Computed values

- YBa₂Ag₃O₆ (P4/mmm, No. 123): PBEsol V/N 17 A^3/atom
- tetragonal tungsten(VI) oxide (P4/ncc, No. 130): PBEsol (remark: doubtful: the cell's symmetry or starting geometry may have kept it from a lower structure) V/N 14 A^3/atom; vs experiment: volume = 13.74 Å³/atom (diffraction)
- Ta₂CoIrGe₂ (Pmc2₁, No. 26), -1.2% (100) biaxial strain: PBEsol V/N 14 A^3/atom
- Cs₂SnBrI₃ (I4mm, No. 107): r2SCAN V/N 52 A^3/atom
- HfTi₃C₃Si (R3m, No. 160), +0.5% [0001] uniaxial strain: PET-OMAD-S (machine-learned potential) V/N 12 A^3/atom
- MgPtNiIn (F-43m, No. 216), under 8 GPa pressure: PBEsol V/N 15 A^3/atom
- Nb₂NiAs (P2₁/m, No. 11): SG4 V/N 15 A^3/atom
- ordered MgNi₅As₁.₅P₀.₅ (C2, No. 5): HSE06 V/N 13 A^3/atom
- Sc5Ge3 (P63/mcm), -3% biaxial strain in the (0001) plane: HSE06 V/N 19 A^3/atom
- NiRuAl₃ (Cmcm, No. 63): r2SCAN+rVV10 V/N 13 A^3/atom
- VMn₂ (I4/mmm, No. 139): SevenNet-0 (machine-learned potential) V/N 12 A^3/atom
- chalcopyrite-type CuPN₂, -0.8% (100) biaxial strain: PBEsol V/N 9 A^3/atom
- MgCd₂Zn₄Te₇ (R3m, No. 160): r2SCAN V/N 31 A^3/atom
- Nb6Pt7 (R-3m): HSE06 V/N 16 A^3/atom
- Hf₃Pt (Cmcm, No. 63): PBEsol V/N 20 A^3/atom
- Mg₂La₃LuO₈ (Amm2, No. 38): r2SCAN V/N 13 A^3/atom
- HfTaW2C4 (C2/m), -0.8% biaxial strain in the (001) plane: PBEsol V/N 11 A^3/atom
- LiTiPt2 (P4/mmm): TM V/N 14 A^3/atom
- Be₂ZnSSe₂ (Cmc2₁, No. 36): PBEsol V/N 18 A^3/atom
- Pb₂MgSnS₄ (Pmm2, No. 25): SevenNet-0 (machine-learned potential) V/N 24 A^3/atom
- Cu2HgSiS2Se2 (Fmm2): PBEsol+D3 V/N 20 A^3/atom
- ordered In₀.₅Al₁.₅AsBi (P3m1, No. 156): r2SCAN V/N 29 A^3/atom
- LaAs₂O₄I (P4/mmm, No. 123): MACE-MPA-0 (machine-learned potential) V/N 16 A^3/atom
- DyCu₂Si₂ (I4/mmm, No. 139): PET-OMat-S (machine-learned potential) V/N 16 A^3/atom